| Compound | Space group | System | Theory | Remark | Result | experimental value |
|---|---|---|---|---|---|---|
| ScAl2 | Fd-3m, #227 | lattice parameters set to YAl2 values | DFT-LDA | - | bulk elastic modulus 59 GPa | - |
| MnZnTe2 | P-3m1 | - | optB88-vdW | not the ground state | magnetic moment 1.20 μB/atom | - |
| zinc-blende ZnS | - | +1.5% equibiaxial strain in (110), other strain components zero | HSE06@PBE | - | calculated bandgap 3.18 eV | unstrained ZnS (zinc blende, F-43m): band gap 3.7 eV |
| La2ScAlO6 | R-3, #148 | - | DFT-LDA | - | total (electronic + ionic) dielectric constant 31.0 | - |
| ordered Si0.5Ge0.5 | Pmma, #51 | at 3 gigapascals | DFT (PBEsol) | - | minimum optical phonon frequency ω_min at the Γ point (imaginary modes negative) 85.11 1/cm | - |
| YScAl2O6 | P21/c | at 5 GPa | DFT (PBEsol) | - | CBM effective mass 0.47 m0 | - |
| AgCu2Au | P3m1, #156 | - | vdW-DF-cx | - | electronic DOS in a window of about ±0.2 eV centered on the Fermi energy 0.290 states/eV per atom; average v_F 11.13 10⁵ m/s | - |
| Ba4PbSn5O15 | P4/mmm, #123 | shear strain of +4.5% between the [100] and [001] directions | r2SCAN meta-GGA | - | strain-induced change in total energy 8.840 meV per atom; shearing stress (τ) 4.483 GPa | - |
| HfVNi6 | P-6m2 | - | MACE-MPA-0 (machine-learned potential) | - | minimum optical phonon frequency ω_min at the Γ point (imaginary modes negative) 106.5 1/cm | - |
| Sc9Ni5Ge8 | Immm, #71 | - | DFT (PBE) | - | enthalpy of formation -0.77 eV atom⁻¹ | - |
| Sr2FeMnO6 | Fm-3m | - | DFT (PBEsol) | - | electronic DOS in a window of about ±0.2 eV centered on the Fermi energy 0.307 states/eV per atom; spin polarisation near the Fermi level 46.89 %; max. atomic spin moment m_s 2.749 μ_B | - |
| ordered Sn0.25Si0.25Ge0.5 | R-3m, #166 | biaxially strained by +0.75% in the (0001) plane | MACE-MPA-0 (machine-learned potential) | - | strain-induced change in total energy 0.927 meV per atom; avg. in-plane stress (+ = tension) 0.776 GPa | - |
| ordered Zr0.5Hf0.5O2 | P21/c, #14 | under uniaxial strain of -2.25% in the [001] direction, other dimensions fixed | PBE0@PBE | - | calculated bandgap 6.49 eV | - |
| ordered Ge1.5Si1.5N4 | C2, #5 | - | DFT (PBE) | - | CBM effective mass 0.40 m0 | - |
| Ag2CuIn | P3m1, #156 | at 2 gigapascals | r2SCAN meta-GGA | - | electronic DOS in a window of about ±0.4 eV centered on the Fermi energy 0.285 states/eV per atom | - |
| ordered GeS1.75Se0.25 | R3m, #160 | - | PET-MAD-S 1.6 (machine-learned potential) | - | enthalpy of formation -0.27 eV atom⁻¹ | - |
| MoReS4 | - | two-dimensional (2D) nanosheet, isotropic in-plane strain of +0.8% | DFT (PBE) | - | work function 4.47 eV | - |
| B1 ytterbium telluride | - | - | DFT (PBE) | - | crystallographic density D_x 7.803 g/cm³ | - |
| Hf2P2S | P-3m1 | - | DFT (PBE) | - | elastic modulus C44 39.96 GPa; Hill-averaged Poisson ratio 0.303; aggregate compressional wave velocity V_P 3.562 km s⁻¹; v_t (polycrystal) 1.894 km s⁻¹; Debye temperature from elastic constants 235.2 K | - |
| Cu5AgSn2 | Pmm2, #25 | - | MACE-MPA-0 (machine-learned potential) | - | atomic volume 15.3 Å^3/atom | - |
| Pt2Ni2GeSi3 | Pm | - | AM05 | - | electronic DOS in a window of about ±0.2 eV centered on the Fermi energy 0.242 states/eV per atom | - |
| cubic cesium antimonide | - | +1.2% [110] uniaxial strain | DFT (PBEsol) | - | strain-induced change in total energy 0.235 meV per atom; uniaxial stress (+ tensile, − compressive) 0.148 GPa | - |
| TiNbO4 | P-4m2, #115 | - | DFT (PBEsol) | - | magnetic moment 0.15 μB/atom | - |
| wurtzite indium arsenide | P63mc, #186 | biaxially strained by -2.4% in the (11-20) plane | SevenNet-l3i5 (machine-learned potential) | - | atomic volume 28.8 Å^3/atom | unstrained InAs (F-43m): volume 27.79 Å³/atom (diffraction) |
| Cr2Tl | I4/mmm, #139 | biaxially strained by -3% in the (001) plane | DFT (PBEsol) | - | atomic volume 14.5 Å^3/atom | - |
| YSi2 (yttrium disilicide) | P6/mmm, #191 | - | rSCAN | - | electronic DOS in a window of about ±0.2 eV centered on the Fermi energy 0.576 states/eV per atom | - |
| RhNiCu | I4mm, #107 | biaxially strained by +1% in the (001) plane | PET-OMat-S (machine-learned potential) | - | strain-induced change in total energy 1.244 meV per atom; avg. in-plane stress (+ = tension) 1.598 GPa | - |
| ordered Ge2.5Si0.5N4 | I-4, #82 | biaxially strained by +2% in the (001) plane | r2SCAN meta-GGA | - | strain-induced change in total energy 8.329 meV per atom; avg. in-plane stress (+ = tension) 6.076 GPa | - |
| NbNBr | Pmn21, #31 | - | SevenNet-0 (machine-learned potential) | - | minimum optical phonon frequency ω_min at the Γ point (imaginary modes negative) 41.11 1/cm | - |
| ordered Al0.5In0.5N | Cm, #8 | biaxially strained by +0.75% in the (001) plane | r2SCAN meta-GGA | without LO-TO splitting | highest optical phonon frequency at Γ 710 1/cm | - |
| Sr2ZrRuO6 | P4/mbm | - | DFT (PBEsol) | doubtful: it includes the strain energy of another functional's geometry | enthalpy of formation -2.62 eV atom⁻¹ | - |
| MnBiS2Cl | C2/m, #12 | biaxially strained by +1% in the (001) plane | BLYP+U | - | magnetic moment 1.00 μB/atom | - |